Computed values

Formula, Symmetry, System, Functional, Remark, Highest-frequency Γ mode without LO–TO splitting [cm^-1], experimental value
NaKInGaF6, "F-43m, cubic", +1.5% shear strain between [001] and [110], PET-OMat-S+D3(BJ) (machine-learned potential), without LO-TO splitting, 512, -
Nb3Al2, P4/mbm, -, HISS, without LO-TO splitting, 492, -
zirconium germanate (ZrGeO4), "I41/amd, tetragonal", -1% biaxial strain in the (001) plane, r2SCAN, without LO-TO splitting, 925, "unstrained ZrGeO4 (I41/a): highest zone-centre phonon 802 cm⁻¹ (powder, Raman spectroscopy)"
Ni2AgZn, Fm-3m, at 16 GPa, WC, without LO-TO splitting, 291, -
Zr3AlC, Pm-3m, -, N12, without LO-TO splitting, 636, -
Ta5NbC4, P4/m, at 6 GPa, HSE06, without LO-TO splitting, 594, -
MgYZn4, Immm, -, HISS, without LO-TO splitting, 226, -
B2NP, "P3m1, trigonal", +3% biaxial strain in the (10-10) plane, PBEsol, without LO-TO splitting, 889, -
Ag2Zn4AlSi, "P-6m2, hexagonal", -, SevenNet-l3i5 (machine-learned potential), without LO-TO splitting, 295, -
vacancy-ordered double perovskite rubidium hexachlorostannate, "Fm-3m, cubic", +1% uniaxial strain along [001], PBEsol, without LO-TO splitting, 301, "Rb2SnCl6 (Fm-3m): highest zone-centre phonon 318 cm⁻¹ (at room temperature, by Raman spectroscopy, on small crystals)"
zinc-blende manganese mononitride, -, -, HSE06, without LO-TO splitting, 512, -
ZrRuRhZn, "Pmmm, orthorhombic", -, PBEsol, without LO-TO splitting, 234, -